Simulation summary

Mg₂Cd₃Se₃Te₂ (space group R3m), uniaxial [0001] strain of -3.6% by hybrid DFT (HSE06) => mean lateral strain ε_lat 1.069 %
KNa₂CuO₂ (space group I4/mmm) by DD-r2SCANH => calculated E_g 4.85 eV
MoP₂ (space group Cmc2₁), uniaxial [100] strain of -0.5% by hybrid DFT (HSE06) => calculated E_g 0.00 eV [experiment: unstrained MoP2 (orthorhombic Cmc21): band gap 0 eV (metallic, no gap)]
Zr₆AlN (space group R-3) by DFT (r2SCAN) => resistivity ρ at 300 K 83.9 μΩ·cm
AlHF₂ (space group C2/c) by DFT (r2SCAN) => mass per unit volume 2.699 g cm⁻³, nearest-neighbor distance averaged over all atoms 1.741 Å, a-axis length 8.107 Å, lattice parameter b 4.933 Å, c 5.035 Å, lattice angle β of the conventional cell 126.2 deg
Hf₂NbRu₂Cu (space group P4mm) by BEEF-vdW => calculated E_g 0.00 eV
SnC₂N₂Te₂ (space group P-1) by rVV10 => mean atomic volume 24.6 Å³ per atom
WN₂ (space group Fd-3m) by DD-r2SCANH => calculated minimum direct band gap 1.323 eV
Mo2CSi (space group P63/mmc), on the lattice of Ti2CSi by HSE12 => softest optical mode frequency at q = 0 (negative if unstable) 56.93 1/cm
Na₂ThBr₆ (space group P-31m) by SCAN => reciprocal of the direction-averaged inverse hole effective mass 1.349 m_0
Rb₂AgAlI₆ (space group Fm-3m) by SevenNet-l3i5 (machine-learned potential) => ΔE_f -0.97 eV atom⁻¹
La₂GaAl₂Ge (space group P-6m2), -0.5% (0001) biaxial strain by WC => mean atomic volume 23.3 Å³ per atom
Y4GaSi3 (space group Cm) by PET-OMat-S (machine-learned potential) => transverse wave speed c_T in a polycrystalline solid 3.476 km/s, θ_D from elastic constants 406.8 K
SrPbZnO₂ICl (space group Cm) by HISS+SOC => calculated minimum direct band gap 3.917 eV, reciprocal of the direction-averaged inverse hole effective mass 0.839 m_0
V4PdSi5 (space group P4/mmm) by hybrid DFT (HSE06) => DOS near E_F (about ±0.2 eV) 0.533 states/eV per atom
W₃MoS₃Se₅ (space group P3m1), +2% (0001) biaxial strain by rVV10 (remark: without LO-TO splitting) => highest phonon wavenumber at q = 0 (without LO–TO splitting) 386 1/cm
Ga₃Te₂ (space group C2/m) by hybrid DFT (HSE06) => DOS near E_F (about ±0.4 eV) 0.267 states/eV per atom
Lu2H2ClI3 (space group P3m1) by PET-OMat-S+D3(BJ) (machine-learned potential) => incompressibility 30 GPa
Bi₄O₇ (space group P-1), +1% (001) biaxial strain by DFT-PBEsol => strain energy E_s 1.351 meV/atom, mean in-plane stress σ_∥ (positive = tensile) 1.358 GPa
CdInAsTe (space group R3m) by DFT-PBEsol => G_H 18.86 GPa, VRH-averaged elastic modulus E 49.93 GPa, elastic constant C11 75.57 GPa, elastic constant C12 33.38 GPa, elastic constant C13 30.48 GPa, elastic constant C33 85.63 GPa
Ca₂Mg₃La (space group P4/mmm) by DFT (r2SCAN) => a-axis length 3.880 Å, c 12.55 Å, mass per unit volume 2.566 g cm⁻³, nearest-neighbor distance averaged over all atoms 3.440 Å
Pb₅GeTe₆ (space group C2/m) by DFT-PBEsol (remark: doubtful) => reciprocal of the direction-averaged inverse hole effective mass 0.096 m_0
α-Si3N4 (space group P31c), +2.25% shear strain between [0001] and [11-20] by WC => calculated E_g 4.56 eV [experiment: unstrained Si3N4 (P31c): optical gap 5.6 eV (powder, diffuse reflectance edge)]
VCrIr₃Mn₃ (space group P-6m2), uniaxial [11-20] strain of +1% by hybrid DFT (HSE06) (remark: doubtful: the cell isn't fully relaxed) => mean atomic volume 12.2 Å³ per atom